DFT results

PBEsol+SOC run on rhombohedral perovskite PrAlO3 finished: density of states within about 0.2 eV of the Fermi level = 1.569 states/eV per atom, largest spin moment on one atom = 1.851 μB, largest orbital moment on one atom, in size = 1.698 μB
DFT-r2SCAN run on BeCu2Cl4 (space group I-42m) finished: hole mass (harmonic mean over directions) = 2.305 m_e
DFT-r2SCAN run on nine-layer rhombohedral BaRuO3, +5.4% shear, axes [1-100] and [11-20] finished: density of states within about 0.4 eV of the Fermi level = 0.584 states/eV per atom, energy relative to the unstrained cell = 6.835 meV/atom, shear stress = 2.893 GPa
DFT-r2SCAN run on CdZn2In2O6 (space group R3m), external pressure of 10 GPa (remark: without LO-TO splitting) finished: highest zone-center phonon frequency = 739 cm⁻¹
PET-OMat-S+D3(BJ) (machine-learned potential) run on antiperovskite Mg3NBi, external pressure of 15 GPa finished: volume = 14.6 Å³ per atom
r2SCAN+D4 run on InAl3Sb2As2 (space group Cm), +1.6% (010) biaxial strain finished: volume = 27.7 Å³ per atom
DFT-PBEsol run on TaNb2Mo2Rh (space group I4mm), external pressure of 12 GPa finished: density of states within about 0.4 eV of the Fermi level = 0.667 states/eV per atom
DFT-PBEsol run on c-BP (remark: without LO-TO splitting) finished: highest zone-center phonon frequency = 810 cm⁻¹ [observed: highest zone-centre phonon 794 cm⁻¹ (zinc blende, 300 K, Raman scattering)]